Compound; Symmetry; System; Method; Remark; net spin moment [Bohr magnetons per atom]; measured
YMn6Sn6; P6/mmm; +2.4% strain along the [0001] axis, no transverse cell relaxation; WC; -; 1.0; -
TiBiFe2O6; R3; at 12 GPa; DFT (PBE); -; 0.0; -
CoSi; Pmmn; -; DFT (PBE); -; 0.2; -
CoAg2Al2; R-3m; ferromagnetic order; DFT-LDA; -; 0.1; -
LaFeNi4; P-6m2; +1.2% (11-20) biaxial strain; DFT-LDA; -; 0.6; -
MnRuCo2Ge2; P-3m1; -; revPBE; -; 0.8; -
LiCNi3; Pm-3m; -; DFT-LDA; -; 0.1; -
CoPd; P-6m2; -; rSCAN; -; 1.2; CoPd (alloy, Fm-3m): saturation moment per atom 1.165 μB (magnetic induction)
SrFeO2; P4/mmm; -; r2SCAN+rVV10; -; 0.9; -
Sc3Fe4IrC2; P4/mbm; -; DFT (PBE); -; 0.1; -
TiCoGe; P-62m; +0.75% (0001) biaxial strain; DFT (PBE); -; 0.1; -
Cr2TlO5; Pmn21; -; PBE+U; -; 0.0; -
RuCo2; P-3m1; -; PW91; not the ground state; 0.9; -
CoCu; Pmmn; -; DFT (PBE); -; 0.8; -
CsVMo2O8; P-3m1; -; PBE+U; -; 0.2; -
MnZnCl2Br2; C2/m; -; DFT-LDA; -; 0.8; -